UIr (P21/c): calculated and measured properties

### Band gap
| source | value | notes |
|---|---|---|
| optPBE-vdW | 0.00 eV | calculated |
| GGA-PBEsol | 0.00 eV | calculated |
| DFT-LDA | 0.00 eV | calculated |
| experiment | 0 eV | a metal, no gap |

### Net moment
| source | value | notes |
|---|---|---|
| DFT-LDA | 0.422 μB/atom | calculated |
| optPBE-vdW | 0.665 μB/atom | calculated |
| GGA-PBEsol | 0.621 μB/atom | calculated |
| experiment | 0.25 μB/atom | - |